crystal & space group & case & expt. & functional & remark & result \\
\hline
ZrO2 & P42/nmc & +3% shear strain between [100] and [001] & unstrained ZrO2 (tetragonal, P42/nmc): static permittivity 26 (ceramic, 298 K, at 100 kHz) & r2SCAN meta-GGA & - & static dielectric constant ε0 50.4 \\
SrCa3S4 & P4/mmm & - & - & HSE06 hybrid DFT & - & calculated minimum direct band gap 3.414 eV \\
Ti4GaSn & C2/m & - & - & rev-vdW-DF2 & - & D(E) averaged from about 0.2 eV below to about 0.2 eV above EF 0.741 states/eV per atom \\
InN & #216 & under 2.5 GPa pressure & InN (F-43m): highest zone-centre phonon 457 cm⁻¹ (film, Raman scattering) & vdW-DF3-opt2 & without LO-TO splitting & highest phonon wavenumber at q = 0 (without LO–TO splitting) 458 cm^-1 \\
WAu3 & Pmmm & - & - & HSE06 hybrid DFT & - & calculated band gap 0.00 eV \\
TaRhCu2 & I-4m2 & - & - & DFT-LDA & - & D(E) averaged from about 0.2 eV below to about 0.2 eV above EF 0.569 states/eV per atom; average vF 2.190 10⁵ m/s \\
Ta3Mo2WB6 & #5 & - & - & DFT (PBEsol) & - & polycrystalline longitudinal sound velocity 6.842 km/s; shear sound speed (polycrystalline) 4.044 km/s; elastic Debye temperature θD 606.6 K \\
Sn6PbSi3 & #160 & - & - & r2SCAN meta-GGA & - & E_f 0.22 eV/atom \\
InGaPSb & Cc & - & - & SCAN & doubtful: it includes the strain energy of another functional's geometry & E_f -0.24 eV/atom \\
LuGaAl2O6 & #160 & - & - & r2SCAN meta-GGA & - & lowest zone-center optical phonon frequency (negative if imaginary) 90.57 cm^-1; mean high-frequency relative permittivity 3.610; orientationally averaged refractive index in the long-wavelength limit 1.900; Δn (ne − no) -0.049 \\
ZrNbCN & #123 & - & - & BEEF-vdW & - & E_f -1.09 eV/atom \\
WMoIrPt & Pmmm & - & - & HSE06 hybrid DFT & without LO-TO splitting & highest phonon wavenumber at q = 0 (without LO–TO splitting) 198 cm^-1 \\
Zn2As3Br & #15 & - & - & HSE06 hybrid DFT & - & calculated minimum direct band gap 2.355 eV \\
wurtzite MgTe & - & - & volume 32.42 Å³/atom (diffraction) & PBEsol+D3(BJ) & - & cell volume per atom 32.4 A^3/atom \\
CsPtO6I & P312 & - & - & r2SCAN meta-GGA & - & me* 1.57 mₑ \\
Tl3BiSe4 & #139 & - & - & r2SCAN meta-GGA & - & lowest zone-center optical phonon frequency (negative if imaginary) -41.29 cm^-1 \\
ordered Ga0.5Al0.5P & #160 & - & - & r2SCAN meta-GGA & - & cell volume per atom 20.4 A^3/atom \\
Cu2GaAlSe2S2 & P1 & - & - & r2SCAN+D3(BJ) & doubtful: it includes the strain energy of another functional's geometry & excess enthalpy over a mechanical mixture of I-4 Cu2GaAlSe4 and I-4 Cu2GaAlS4 4.419 meV per atom \\
Cd3SeC3 & #187 & - & - & HSE06 hybrid DFT & - & lowest zone-center optical phonon frequency (negative if imaginary) -446.8 cm^-1 \\
CaLaMg4 & #44 & lattice fixed to that of CaLaIn4 & - & HSE06 hybrid DFT & without LO-TO splitting & highest phonon wavenumber at q = 0 (without LO–TO splitting) 279 cm^-1 \\
Cu7Si & #225 & uniaxially strained by +0.5% along [110] & - & r2SCAN meta-GGA & - & lowest zone-center optical phonon frequency (negative if imaginary) 85.74 cm^-1 \\
ScGaTe3 & #36 & - & - & DD-PBE0 & - & calculated minimum direct band gap 0.759 eV \\
TeSeO6 & #34 & - & - & DFT-LDA & - & calculated band gap 1.23 eV \\
LaScAg2F8 & #139 & - & - & SevenNet-0 (machine-learned potential) & - & bulk modulus 64 GPa \\
Sc3Pd2Mg3Si & #189 & - & - & r2SCAN meta-GGA & - & cell volume per atom 19.2 A^3/atom \\
KIF2 & #194 & -3% equibiaxial strain in (10-10) & - & r2SCAN meta-GGA & - & lowest zone-center optical phonon frequency (negative if imaginary) -38.95 cm^-1 \\
TaNiIr2 & #119 & - & - & r2SCAN meta-GGA & - & E_f -0.44 eV/atom \\
omega-phase Zr & - & - & Zr (Im-3m): volume 23.72 Å³/atom (diffraction) & HSE03 & - & cell volume per atom 23.1 A^3/atom \\
B2NP & #31 & shear strain of +3.6% between the [100] and [010] directions & - & DFT-LDA & doubtful: the gap is so narrow that the bands may be crossed or inverted & calculated minimum direct band gap 0.727 eV \\
TaWMoP3 & #146 & - & - & r2SCAN meta-GGA & - & D(E) averaged from about 0.2 eV below to about 0.2 eV above EF 0.478 states/eV per atom; Drude plasma energy ħω_p averaged over directions 4.884 eV; ħω_p,ab 4.231 eV; bare c-axis plasma frequency ωp,c 5.979 eV; orientation-averaged ρλ product 11.34 10⁻¹⁶ Ω m²; ρλ figure of merit for basal-plane transport 13.72 10⁻¹⁶ Ω m² \\
ScGa2AlN4 & Amm2 & -0.75% uniaxial strain along [100] & - & evGW0@r2SCAN & - & calculated minimum direct band gap 4.247 eV \\
GaB2N2P & #119 & under 9 GPa pressure & - & M08-HX & - & calculated minimum direct band gap 4.631 eV \\